First-principles data

Formula; Symmetry; Case; Method; Remark; Result; experiment
Cd2Hg3SeTe4; C2; -; PET-MAD-S 1.6 (machine-learned potential); -; mean atomic volume 34.1 A^3/atom; -
monoclinic Bi3PS3 (010) surface; P2_1/m; 4.1 Å thin film; LDA; doubtful: it includes the strain energy of another functional's geometry; E_surf 0.46 J/m²; -
orthorhombic ZnAg2SiS4; Pmn2_1; germanium incorporated on the silicon sublattice (Ge_Si), on 1 of 4 sublattice sites; HSE06; -; "theoretical largest Eg near the Fermi energy 2.348 eV; theoretical energy gap between occupied and unoccupied states 2.348 eV"; undoped ZnAg2SiS4 (Pc): optical gap 3.28 eV (at an unstated temperature, by diffuse reflectance spectroscopy)
Cs2CaZn2S4; C2/m; -; PET-OMAD-S+D3(BJ) (machine-learned potential); -; ΔEf -1.42 eV per atom; -
hexagonal GaAuHf4N2 (11-20) surface; P-6m2; 8.0 Å thin film; HSE06; doubtful: it includes the strain energy of another functional's geometry; E_surf 2.03 J/m²; -
tetragonal Pd5ZrSc4; P4/mmm; -; MACE-MPA-0 (machine-learned potential); -; ΔEf -0.83 eV per atom; -
Hf2NbC3; P-3m1; Ti substituting for Hf, 1 in 8; SevenNet-l3i5 (machine-learned potential); -; substitution energy E_sub 0.42 eV; -
tetragonal Cu2RhMg3; P4/mmm; -; v2-sregTM; -; D(E) averaged from about 0.2 eV below to about 0.2 eV above EF 0.336 states/eV per atom; -